Simulation summary

CaHfO2F2 [R3m], (11-20) surface, 7.4 Å film by HSE06@PBE => conduction band minimum below the vacuum level 1.24 eV
In2PAs [R3m, no. 160] by GGA-PBEsol => unit cell dimension a 4.230 angstrom, c lattice constant 41.45 angstrom
Ca3BN3 [P4/mmm] by GGA-PBE => unit cell dimension a 3.567 angstrom, c lattice constant 8.159 angstrom, crystal density 2.768 g/cm^3, average nearest-neighbor distance 1.908 angstrom, minimum interatomic distance 1.354 angstrom; vs experiment: a = 3.549, c = 8.214 Å (diffraction)
Al3GaO6 [R-3, no. 148] by GGA-PBE => mean atomic volume 9.6 A^3/atom
GeSiO4 [P-42_1m, no. 113], (1 0 0)-oriented surface, film 4.4 angstroms in thickness by HSE06@PBE => ionisation energy 9.25 eV
GeSSe [P2/m, no. 10], atomically thin sheet, 5L by PBE+D3(BJ) (remark: doubtful) => average DOS within approximately ±0.2 eV of the Fermi level 0.127 states/eV per atom
VWTa2Ge2Si6 [I4mm, no. 107] by GGA-PBEsol => calculated bandgap 0.00 eV
ScHgGaO4 [R3m, no. 160], (11-20)-oriented surface, film 8.3 angstroms in thickness by GGA-PBE => ionisation energy 5.74 eV